First-principles data

When a (100)-oriented surface of barium copper sulfur fluoride (space group #129) (12.1 Å film) is calculated with DFT-HSE06, the theoretical E_g^dir is 2.812 eV. Measurements on BaCuSF (P4/nmm) find a band gap of 3.2 eV (298 K, bulk, undoped).
We ran DFT-HSE06 on a (010)-oriented surface of Ba2 Ge1 O2 Te2 (space group #11) (12.8 Å film) and found that its theoretical E_g^dir is 2.147 eV.
When ordered Cd0.6Hg0.4S0.8Se0.2 (space group #119) is calculated with DFT-HSE06, the theoretical E_g^dir is 1.007 eV.
We ran DFT-HSE06 on a slab cut parallel to the (001) plane of lead sesquioxide (about 9 Å thick, with Sn for the outermost Pb) and found that its theoretical E_g^dir is 1.565 eV.
When A-type lanthanum oxide is calculated with DFT-PBEsol, the theoretical E_g^dir is 3.859 eV. In experiments on La2O3 (C-form, Ia-3), the optical gap is 5.6 eV (film, onset of strong absorption, UV absorption edge).
We ran HISS on the (11-20) surface of CdAlSbS (space group R3m) (8.5 Å film) and found that its theoretical E_g^dir is 2.397 eV.
When a (001)-oriented surface of Ir1 Sb1 Te1 (space group #198) (12.8 Å film) is calculated with DFT-r2SCAN, the theoretical E_g^dir is 0.526 eV.
When a (100)-oriented surface of ordered In0.2Al0.8As0.6Sb0.4 (space group #5) (4.7 Å film) is calculated with DFT-HSE06, the theoretical E_g^dir is 0.577 eV.
When a nanosheet of I6 Sn1 Sr2 (space group #12) (1 layer) is calculated with DFT (LDA), the theoretical E_g^dir is 2.712 eV.
When a (11-20)-oriented surface of ordered In0.5Ga0.5P0.75As0.25 (space group #156) (6.0 Å film) is calculated with r2SCAN+D3(BJ), the theoretical E_g^dir is 1.317 eV.
We ran HSEsol on a (010)-oriented surface of ordered Hg0.5Zn0.5S (space group #26) (13.8 Å film) and found that its theoretical E_g^dir is 1.900 eV.
When O2 Rb1 Sb1 (space group #15) is calculated with HSE12s+SOC, the theoretical E_g^dir is 3.331 eV.
When a (010)-oriented surface of ordered ZnS0.4Se0.2Te0.4 (space group #8) (6.0 Å film) is calculated with HSE12, the theoretical E_g^dir is 3.314 eV.
When a nanosheet of Ge1 S3 Sn1 (space group #14) (2 layers) is calculated with DFT-r2SCAN, the theoretical E_g^dir is 1.907 eV. As measured, bulk Ge1 S3 Sn1 (P21/c) has a band gap of 2.23 eV.
We ran DFT-PBEsol on a (001)-oriented surface of Ba1 Ge1 Pt1 (space group #198) (6.7 Å film) (remark: doubtful: the gap is so narrow that the bands may be crossed or inverted) and found that its theoretical E_g^dir is 0.029 eV.
When a (010)-oriented surface of ordered Ga0.6Al0.4As0.6Sb0.4 (space group #8) (8.3 Å film) is calculated with DFT-r2SCAN, the theoretical E_g^dir is 1.348 eV.